Computed values

Formula, Space group, Case, Theory, Remark, Computed minimum direct band gap [eV], observed
(11-20)-oriented Rb4IrAuC4 surface, "P-3m1, #164", 5.5 Å slab, HSE06@PBE, "doubtful: the k-mesh, or the interpolation on it, may be too coarse", 0.853, -
CaCl2, Fm-3m, -, r²SCAN+D3(BJ), -, 5.353, "CaCl2 (Pnnm): band gap = 10.5 eV (single crystal, XPS and quantum yield)"
(100)-oriented MgSiO3 surface, "C2/m, #12", 15.5 Å slab, GGA-PBE, -, 3.346, "bulk MgSiO3 (enstatite, Pbca): band gap = 8.8 eV (300 K, normal-incidence specular reflectance)"
Ag2GeS3, "Cmc2_1, #36", -, GGA-PBEsol, -, 0.582, "smallest direct gap = 2.13 eV (powder, UV-vis diffuse reflectance)"